At the OFR2 level, TiWTe$_{4}$ in Cmm2 (remark: doubtful: it includes the strain energy of another functional's geometry) shows a formation energy from the elements of -0.3 eV atom⁻¹. At the HSEsol level, Pd$_{6}$TiSc in P4/mmm (biaxially strained by +2% in the (001) plane) shows a calculated band-gap energy of 0.0 eV. According to r2SCAN+rVV10, PdTa in P4/nmm has a DOS within ~0.2 eV of E$_{F}$ of 0.504 states/eV per atom and an average Fermi velocity of 5.077 10⁵ m/s. According to LDA, Ag2In4BiSbSe4 in C222 has a calculated band-gap energy of 0.0 eV. According to PET-OMat-S (machine-learned potential), Pb$_{2}$GeCdTe$_{4}$ in Cmmm (remark: without LO-TO splitting) has a highest-frequency Γ mode without LO–TO splitting of 122 cm⁻¹. In experiments on CuAl (C2/m), the band gap is 0 eV (metallic, no gap). At the TPSS level, η2-CuAl in C2/m shows a calculated band-gap energy of 0.0 eV. At the DSH level, C20H16Br2 in P-1 (+1.6% biaxial strain in the (001) plane, other dimensions held) shows a calculated band-gap energy of 5.7 eV. At the HSE12s level, Cs3 Se3 Ta1 Te1 in #36 (on the lattice of Rb3TaSe3Te) shows a calculated smallest valence-to-conduction band gap at the same k-point of 2.787 eV. At the r2SCAN level, ZnLaCa in I4mm (uniaxial [100] strain of -1.6%) shows a unit-cell edge length c of 13.78 Å, a ρ of 4.448 g/cm³, a ⟨d$_{NN}$⟩ of 3.163 Å, a distance from zinc to the closest atom in its first coordination shell of 3.159 Å, a longest center-to-vertex distance in the Zn coordination polyhedron of 3.172 Å and an average transverse strain of 0.381 %. At the HSE06+D3 level, TiHfS$_{3}$Se in Pm (biaxially strained by +1% in the (100) plane) shows a longest center-to-vertex distance in the S coordination polyhedron of 2.526 Å and an out-of-plane strain ε$_{⊥}$ for the (100) orientation of -0.388 %. Experimentally, RhNb3 (Pm-3n) has a volume of 16.73 Å³/atom (diffraction). At the r2SCAN level, RhNb$_{3}$ in Cmcm shows a cell volume per atom of 17 A^3/atom. According to r2SCAN, Pb7SSe5Te in R3m has a ρ of 7.989 g/cm³, a ⟨d$_{NN}$⟩ of 3.083 Å, an a of 4.384 Å, a unit-cell edge length c of 75.12 Å and an avg. 1NN shell distance (Pb site) of 3.090 Å. At the r2SCAN+rVV10 level, GeSb$_{4}$Se$_{7}$ in P$\bar{3}$m1 shows a second-order elastic constant C$_{33}$ of 42.61 GPa, a second-order elastic constant C$_{44}$ of 22.04 GPa and a ν (Hill average) of 0.238. According to PBEsol, Al$_{3}$AgNi$_{4}$ in P4/mmm has a DOS within ~0.2 eV of E$_{F}$ of 0.549 states/eV per atom. At the PBEsol level, Sn$_{4}$Cu$_{2}$La$_{3}$ in C2/m (biaxially strained by -1% in the (100) plane) shows a DOS within ~0.2 eV of E$_{F}$ of 0.434 states/eV per atom, an energy difference ΔE with respect to the unstrained lattice of 2.599 meV atom⁻¹ and a ⟨σ$_{∥}$⟩ (tension positive) of -1.628 GPa. According to LDA, Ir$_{3}$Si$_{2}$ in P$\bar{3}$m1 (biaxially strained by -1% in the (0001) plane) has a DOS within ~0.2 eV of E$_{F}$ of 0.203 states/eV per atom, an energy difference ΔE with respect to the unstrained lattice of 3.272 meV atom⁻¹ and a ⟨σ$_{∥}$⟩ (tension positive) of -3.649 GPa. At the GW (G0W0@r2SCAN) level, NiCaO$_{3}$ in P6$_{3}$mc shows a calculated smallest valence-to-conduction band gap at the same k-point of 3.272 eV. At the MACE-MPA-0 (machine-learned potential) level, ordered Au$_{3}$In$_{0.5}$Al$_{0.5}$ in P4/mmm (remark: without LO-TO splitting) shows a highest-frequency Γ mode without LO–TO splitting of 176 cm⁻¹. At the HSE06 level, Cu$_{7}$Nb in Fm$\bar{3}$m (remark: doubtful) shows a bulk modulus B$_{0}$ of 123 GPa. At the HISS level, BaAg2ZnSi in Imm2 shows a calculated band-gap energy of 0.0 eV. According to HSE06, Eu3Mg4Y in P4/mmm has a softest optical mode frequency at q = 0 (negative if unstable) of 44.88 cm⁻¹. At the rev-vdW-DF2 level, N in P21 (at 4 GPa) shows a Voigt–Reuss–Hill shear modulus of 5.66 GPa, a VRH Young's modulus of 15.65 GPa and a ν (Hill average) of 0.383. At the r2SCAN level, B$_{5}$N$_{4}$As in Imm2 shows a cell volume per atom of 7 A^3/atom. At the PBEsol level, BiY$_{2}$Te in Imma shows a cell volume per atom of 29 A^3/atom. At the PET-OMat-S (machine-learned potential) level, MnAg$_{2}$GeSe$_{4}$ in I$\bar{4}$2m shows a Voigt–Reuss–Hill shear modulus of 15.90 GPa, a VRH Young's modulus of 43.03 GPa, a second-order elastic constant C$_{11}$ of 59.99 GPa, a second-order elastic constant C$_{12}$ of 43.51 GPa, a second-order elastic constant C$_{13}$ of 42.00 GPa and a second-order elastic constant C$_{33}$ of 65.71 GPa. According to PBEsol, Pd$_{2}$Co$_{3}$ in P$\bar{3}$m1 has a net magnetic moment μ of 1.1 μB/atom. At the vdW-DF3-opt2 level, PdTiGe in P$\bar{6}$2m (uniaxial [0001] strain of +2.4%) shows a DOS within ~0.2 eV of E$_{F}$ of 0.574 states/eV per atom, an energy difference ΔE with respect to the unstrained lattice of 2.806 meV atom⁻¹ and a σ$_{uniaxial}$ (tensile > 0) of 2.416 GPa. According to r2SCAN+rVV10, Ni3AuC in Pm-3m (on the lattice of Ni3AuO) has a DOS within ~0.2 eV of E$_{F}$ of 0.645 states/eV per atom, a spin polarization near the Fermi level of 14.71 % and a largest single-site spin moment (m$_{max}$) of 0.300 μ_B. According to PET-OMAD-S (machine-learned potential), Ga$_{2}$In$_{2}$STe$_{5}$ in Cm has a bulk modulus B$_{0}$ of 24 GPa. At the r2SCAN+rVV10 level, RuPbSrBaO$_{6}$ in F$\bar{4}$3m (remark: not the ground state) shows a DOS within ~0.2 eV of E$_{F}$ of 0.126 states/eV per atom, a spin polarization near the Fermi level of -20.93 % and a largest single-site spin moment (m$_{max}$) of 1.879 μ_B. According to WC, PbLi$_{2}$GeS$_{3}$Se in Cc has an electron band mass of 0.37 m0. At the LDA (VWN) level, Sn$_{4}$Ag$_{3}$Ni$_{5}$Zr$_{4}$ in P$\bar{4}$3m shows a DOS within ~0.4 eV of E$_{F}$ of 0.386 states/eV per atom.